DFT (PBEsol) predicts that trigonal BeZnS₂ (space group P3m1) ((0001)-plane biaxial strain: -1.5%) has a transverse sound velocity v_t of the polycrystalline aggregate of 3.599 km s⁻¹ and a Debye temperature from elastic constants of 471.6 K.

DFT (PBEsol) gives Sc3InB (space group Pm-3m) (on the lattice of Sc3InN) an average nearest-neighbor distance ⟨d_NN⟩ of 2.393 angstrom and an average B-site bond length (6 nearest neighbors) of 2.210 angstrom.

BLYP predicts that Nb2CGa MAX phase (space group P63/mmc) has a ΔH_f of -0.54 eV atom⁻¹.

DFT (PBE) gives tetragonal HfZr₂NbN₄ (space group I4̄m2) an atomic volume of 11.8 Å³/atom.

In the lab, MgPd (Pm-3m) shows a volume of 15.78 Å³/atom (diffraction). EAM (force field) predicts that CsCl-type MgPd (space group Pm3̄m) has an atomic volume of 18.0 Å³/atom.

DFT-LDA gives B2 RuGa (remark: without LO-TO splitting) a highest Γ-point phonon frequency of 227 cm-1.

revTPSS gives AlB3As4 (space group P-43m) an atomic volume of 16.0 Å³/atom.

r2SCAN meta-GGA predicts that tetragonal CoPtNiAl₃ (space group P4mm) has an electronic density of states near the Fermi level (within about 0.2 eV) of 0.433 states/eV per atom.

DFT (PBEsol) gives tetragonal WTaAl₂ (space group P4/mmm) (remark: doubtful: the cell is unstable against strain in DFT) a C11 of 378.3 GPa, a C12 of 62.63 GPa, a C13 of 130.7 GPa, a C33 of 257.5 GPa and a C44 of 108.0 GPa.

As measured, unstrained ZrTe (P-6m2) has a = 3.76, c = 3.86 Å (powder). r2SCAN meta-GGA predicts that ZrTe (space group P-6m2) (-1.2% uniaxial strain along [0001]) has a cell parameter a of 3.825 angstrom, a lattice constant c of 3.822 angstrom, a D_calc of 7.504 g/cm³, an average nearest-neighbor distance ⟨d_NN⟩ of 2.920 angstrom, a shortest Te–neighbor distance in the first coordination shell of 2.920 angstrom and a longest Te bond length in the first coordination shell of 2.920 angstrom.

PET-MAD-S 1.6 (machine-learned potential) gives trigonal TiHfCN (space group P3m1) a compression modulus of 235 GPa.

vdW-DF2 gives trigonal V₂CN (space group P3m1) (in the Nb₂CN lattice) an electronic density of states near the Fermi level (within about 0.2 eV) of 0.940 states/eV per atom, a mean Fermi speed of 1.214 10⁵ m/s, a spin polarization near the Fermi level of 98.22 % and a largest local magnetic moment (spin contribution) of 1.984 μB.